Calculated properties

Formula  Symmetry  Case  Functional  Remark  Result  observed
TaMo5Ir2  P-4m2  -  MACE-MPA-0 (machine-learned potential)  -  GH 80.46 GPa; Young's modulus (Voigt–Reuss–Hill average) 218.5 GPa; C11 437.7 GPa; C12 193.2 GPa; C13 172.3 GPa; C33 369.0 GPa  -
ordered CaS0.75Se0.25  Pm-3m  -  r2SCAN meta-GGA  -  mass density 2.917 g/cm^3; average nearest-neighbor distance 2.879 Å; lattice parameter along the a axis 5.759 Å; ⟨d⟩ from the Ca site to its 6 NNs 2.879 Å  -
Mg2ZnSe2Te  I-4m2  -  DFT (PBEsol)  -  E_f -0.87 eV atom⁻¹  -
La2CuAu  Amm2  using the La2PtAu cell parameters  revTPSS  -  density of states N(E) averaged over approximately EF ± 0.2 eV 0.923 states/eV per atom; mean magnitude of the group velocity on the Fermi surface 3.028 10⁵ m/s  -
AgHg2InSe2S2  Cm  -  DFT-LDA  -  ω_max(Γ) of the simulation cell 289.4 cm-1  -
K2NaAgF6  Fm-3m  -  HSE06 hybrid DFT  doubtful: a missing or small moment may come from starting with too little spin, or none  E_f -2.03 eV atom⁻¹  -
FeCr2S4 (iron chromium sulfide)  C2/m  -  HSE06 hybrid DFT  -  density of states N(E) averaged over approximately EF ± 0.2 eV 0.223 states/eV per atom  -
Na2Ag2TiS4  C222  -  PET-MAD-S 1.6 (machine-learned potential)  -  E_f -1.01 eV atom⁻¹  -
Zr4TiV3As4  C2/m  -  r2SCAN meta-GGA  -  E_f -1.02 eV atom⁻¹  -
cubic aluminum nitride  F-43m  -  GW (G0W0 from HSE06)  -  theoretical minimum direct energy gap 6.463 eV  AlN (F-43m): smallest direct gap 5.93 eV (film, spectroscopic ellipsometry)
NbS2 (niobium disulphide)  C2/m  -  rev-vdW-DF2  -  density of states N(E) averaged over approximately EF ± 0.4 eV 0.521 states/eV per atom; ω_max(Γ) of the simulation cell 394.7 cm-1  -
AuCN (aurous cyanide)  P6mm  -  rVV10  -  theoretical band gap 0.97 eV  -
MgHg2SSe2  Cmc21  -  r2SCAN meta-GGA  without LO-TO splitting  highest phonon wavenumber at q = 0 (without LO–TO splitting) 351 cm-1  -
Hg2MgZn3S6  Cm  +6.75% shear strain between [001] and [010]  DFT (PBEsol)  without LO-TO splitting  highest phonon wavenumber at q = 0 (without LO–TO splitting) 356 cm-1  -
KPtO6I  P312  +1.5% (11-20) biaxial strain  DFT (PBEsol)  -  mean atomic volume 15.9 Å3/atom  -
GaTaO4 (gallium tantalate)  F-43m  -  MS-B86bl  doubtful  harmonic mean of the directional hole effective masses 3.711 m0  -
stannite-type Ag2ZnGeS4  -  -  HSE06 hybrid DFT  -  mass density 4.596 g/cm^3; average nearest-neighbor distance 2.334 Å; lattice parameter along the a axis 5.361 Å; c-axis length 12.12 Å; mean separation ⟨d⟩ between silver and its 4 closest neighbors 2.558 Å  a = 5.75, c = 10.343 Å (tetragonal); Ag2ZnGeS4 (tetragonal): density 4.6799 g/cm³ (calculated from X-ray lattice parameters)
Zr2AuZn  P4mm  -  r2SCAN meta-GGA  -  ρ0λ within the basal plane 15.32 10⁻¹⁶ Ω m²; c-axis resistivity–mean free path product 50.11 10⁻¹⁶ Ω m²  -
Mn3PtN  P-4m2  -  DFT (PBEsol)  -  theoretical band gap 0.00 eV  -
KCN (potassium cyanide)  Pmmn  +6.75% shear, axes [001] and [100]  HSE06 hybrid DFT  -  theoretical band gap 6.83 eV  -
AuZn3  Pm-3m  -  HSE06 hybrid DFT  -  E_f -0.14 eV atom⁻¹  AuZn3 (Pm-3n): formation enthalpy -93.8 kJ/mol (298 K)
TaSi2C3  I-4m2  -  DFT (PBEsol)  -  C33 318.9 GPa; C44 79.91 GPa; polarization-averaged intraband plasma energy 3.533 eV; in-plane Drude plasma frequency 4.000 eV; c-axis Drude plasma frequency 2.332 eV; direction-averaged ρλ 16.37 10⁻¹⁶ Ω m²  -
CsRbThPbS4  P2/m  -  DD-r2SCANH  -  theoretical band gap 3.24 eV  -
VMnIn2  F-43m  -  r2SCAN meta-GGA  -  mass density 7.045 g/cm^3; average nearest-neighbor distance 2.950 Å; lattice parameter along the a axis 6.814 Å; ⟨d⟩ from the In site to its 8 NNs 2.950 Å  -